Computed values

According to HSE, TaLaBa2O6 (P21/c) (-1.2% biaxial strain in the (010) plane) has a theoretical smallest direct gap of 5.207 eV, an E_strain of 3.547 meV per atom and a mean in-plane normal stress in the tension-positive convention of -2.814 GPa.

According to PBE0-1/3, cotunnite HfO2 (Pnma) has a theoretical smallest direct gap of 6.442 eV. In the lab, HfO2 (monoclinic, P21/c) shows a smallest direct gap of 5.61 eV (powder, 300 K, diffuse reflectance).

According to evGW0@r²SCAN, KHS (Pmc21) has a theoretical smallest direct gap of 6.144 eV.

According to HSE, Cd8SeTe7 (Pmm2) has a theoretical smallest direct gap of 1.375 eV.

At the DD-RSH-CAM level, MoSe2 (P-6m2) shows a theoretical smallest direct gap of 2.036 eV and a median photon energy hν for optical transitions of 4.495 eV. Experiment gives MoSe2 (2H, P63/mmc) a smallest direct gap of 1.6 eV.

At the r²SCAN level, NbZnLaBaO6 (P1) (-3% uniaxial strain along [001]) shows a theoretical smallest direct gap of 3.638 eV.

At the HSE06+D3 level, HfSe3 (Cmcm) (-0.5% biaxial strain in the (010) plane) shows a theoretical smallest direct gap of 1.210 eV, an E_strain of 0.565 meV per atom and a mean in-plane normal stress in the tension-positive convention of -0.713 GPa.

At the r²SCANh level, Li4SnSiS6 (P1) (+3% uniaxial strain along [100]) shows a theoretical smallest direct gap of 3.540 eV and a median photon energy hν for optical transitions of 7.824 eV.

At the HSE level, Hf2N2Se (P63/mmc) shows a theoretical smallest direct gap of 2.823 eV.

According to HSE, GaB2As3 (P63mc) has a theoretical smallest direct gap of 0.928 eV.

According to r²SCAN, NaCdI3 (R-3) (-2% biaxial strain in the (0001) plane) has a theoretical smallest direct gap of 2.996 eV.

According to HSE, CdZnMg2O4 (C2/m) (on the lattice of Mg2ZnGeO4) has a theoretical smallest direct gap of 3.880 eV and a median photon energy hν for optical transitions of 10.74 eV.

According to HSE06+D3, C7H7IN2S (P-1) (at 2 GPa) has a theoretical smallest direct gap of 4.046 eV.

At the HSE06+D3 level, Cl (Cmce) shows a theoretical smallest direct gap of 4.379 eV.

According to HSE12, AlCdBr5 (Immm) has a theoretical smallest direct gap of 1.710 eV.

According to GGA-PBEsol, LaTaO4 (Pbca) has a theoretical smallest direct gap of 2.607 eV.